We ran DFT-PBEsol on rhombohedral ZrVC (R3m) and found that its elastic modulus C13 is 124.2 GPa, its elastic modulus C33 is 208.6 GPa, its elastic modulus C44 is 44.88 GPa, its Drude plasma energy ħω_p averaged over directions is 4.391 eV, its in-plane Drude plasma frequency is 4.408 eV and its Drude ħω_p (c-axis component) is 4.359 eV.
We ran DFT-PBE on Al (Fm-3m) and found that its bulk modulus K is 79 GPa. When Al (Fm-3m) is measured, the bulk modulus is 72 GPa (fcc, isothermal).
We ran PET-OMAD-S (machine-learned potential) on monoclinic GaAl₂PN₂ (Cm) and found that its bulk modulus K is 136 GPa.
We ran DFT-PBEsol on rhombohedral InBNSb (R3m) and found that its elastic modulus C33 is 213.0 GPa, its elastic modulus C44 is 32.60 GPa, its νH is 0.291, its longitudinal sound velocity vl (polycrystalline) is 5.002 km/s, its transverse acoustic velocity vT in polycrystalline form is 2.718 km/s and its Debye temperature from elastic constants is 350.1 K.
When Ag is calculated with DFT-PBEsol, the νH is 0.364, the longitudinal sound velocity vl (polycrystalline) is 3.937 km/s, the transverse acoustic velocity vT in polycrystalline form is 1.820 km/s and the Debye temperature from elastic constants is 239.2 K. When Ag (Fm-3m) is measured, the Poisson's ratio is 0.37 (fcc, annealed), the longitudinal speed of sound is 3.65 km/s (298 K), the transverse speed of sound is 1.61 km/s (isotropic) and the Debye temperature is 225 K (compiled low-temperature limit).
We ran GW (G0W0 from LDA) on cubic BeTe (F4̄3m) (pressurized to 4 GPa) and found that its computed min. direct gap is 4.603 eV. In the lab, BeTe (F-43m) at ambient pressure shows a smallest direct gap of 4.2 eV.
When CsCl-type PdCa is calculated with DFT-r2SCAN, the electron mean free path (EMFP) at 300 K is 25.24 nm.
We ran DFT-r2SCAN on tetragonal Ta₃Mo (P4/mmm) and found that its computed VBM–CBM gap is 0.00 eV.
When hexagonal YAuGe (P6₃mc) (in the LuAuGe lattice) is calculated with DFT-r2SCAN, the computed VBM–CBM gap is 0.00 eV. When unstrained YAuGe (P63mc) is measured, the band gap is 0 eV (a metal, no gap).
We ran GW (G0W0 from PBE) on rutile SnO₂ (+4.5% (001) biaxial strain, out-of-plane dimension fixed) and found that its computed min. direct gap is 1.248 eV. In the lab, unstrained SnO2 (P42/mnm) shows a band gap of 3.6 eV (300 K, optical).
When tetragonal PdRh (P4/mmm) is calculated with r²SCAN+rVV10, the volume is 14.2 Å^3/atom.
When hexagonal-diamond Ge (pressurized to 3 GPa) is calculated with PET-OMAD-S (machine-learned potential), the bulk modulus K is 79 GPa. Measurements on Ge (phase not stated) at ambient pressure find a bulk modulus of 77 GPa (powder, from equation-of-state fit, energy-dispersive X-ray diffraction).
We ran DFT-PBEsol on sphalerite (ZnS) (+2.4% (001) biaxial strain) and found that its computed min. direct gap is 1.900 eV. In the lab, unstrained ZnS (β, F-43m) shows a band gap of 3.6 eV (0 K).
We ran PET-MAD-S 1.6 (machine-learned potential) on Pt2Ga3 (P-3m1) and found that its volume is 16.4 Å^3/atom. When it is measured, the volume is 15.95 Å³/atom (diffraction).
We ran DFT-PBE on Mg4Ag3Au (Im-3m) and found that its bulk modulus K is 69 GPa.
When cubic HfPtSi (F4̄3m) (-1.2% (001) biaxial strain) is calculated with PET-OMat-S (machine-learned potential), the strain-induced change in total energy is 4.306 meV per atom and the mean in-plane stress (negative in compression) is -3.066 GPa.
We ran DFT-PBE on NaCl-type CsH and found that its bulk modulus K is 9 GPa. In the lab, it shows a bulk modulus of 8 GPa (NaCl structure).
We ran PBE+D3(BJ) on gray antimony (Sb) (pressurized to 1 GPa) and found that its volume is 29.8 Å^3/atom. Measurements on Sb (R-3m) at ambient pressure find a volume of 30.20 Å³/atom (diffraction).
When fluorite-type PtSn₂ (Fm3̄m) is calculated with DFT (LDA), the near-Fermi-level density of states (DOS, window half-width ≈ 0.2 eV) is 0.342 states/eV per atom and the Fermi velocity averaged over the Fermi surface is 8.877 10⁵ m/s.
We ran LDA (VWN) on KI (Fm-3m) (at 2 GPa) and found that its computed VBM–CBM gap is 3.97 eV. Measurements on KI (rocksalt, Fm-3m) at ambient pressure find a band gap of 6.0 eV.
When beta-HgS (F-43m) is calculated with DFT-PBEsol, the bulk modulus K is 60 GPa. When HgS (cinnabar) is measured, the bulk modulus is 19.4 GPa (isothermal, powder XRD).
We ran r²SCAN+SOC on D019 Ti₃Sn (P6₃/mmc) (remark: doubtful: it includes the strain energy of another functional's geometry) and found that its heat of formation is -0.33 eV per atom.
When 2H-SnS₂ (-3% (0001) biaxial strain, out-of-plane dimension fixed) is calculated with GW (G0W0 from PBEsol), the computed VBM–CBM gap is 2.00 eV. As measured, SnS2 (P-3m1) has a band gap of 2.28 eV (single crystal, p-type, halogen-free vapor transport, 5% excess sulfur).
When HfSnC2 (P-4m2) is calculated with vdW-DF-cx, the volume is 16.2 Å^3/atom.
When LaOF (R-3m) (on the lattice of YOF) is calculated with HSE06@PBE, the computed VBM–CBM gap is 6.41 eV.
We ran PET-OMat-S (machine-learned potential) on CuAu-ordered Ga₀.₅Al₀.₅As (P4̄m2) and found that its Debye temperature from elastic constants is 348.1 K.
We ran PET-OMAD-S (machine-learned potential) on trigonal SrSn₂Si₂ (P3̄m1) and found that its heat of formation is -0.16 eV per atom.
We ran DFT-PBEsol on Zr2TiC3 (I4/mmm) (remark: without LO-TO splitting) and found that its maximum zone-center phonon frequency (no LO-TO splitting) is 688 cm^-1.
We ran DFT-PBEsol on calcite CaCO₃ (R3̄c) and found that its me* is 1.75 m_e.
When GaAs (+2.25% [110]/[001] shear strain) is calculated with DFT-PBEsol (remark: doubtful: the gap is so narrow that the bands may be inverted), the me* is 0.02 m_e. Measurements on unstrained GaAs (F-43m) find an electron mass of 0.067 m_e (bulk).
We ran DFT-r2SCAN on B2 CoAl (+2.25% strain applied along the [110] axis) and found that its lowest optical phonon frequency at Γ (imaginary shown as negative) is 321.9 cm^-1.
When tetragonal InAl₂BN₄ (P4̄2m) is calculated with GLLB-SC, the hole effective mass mh* harmonically averaged over directions is 0.569 m_e.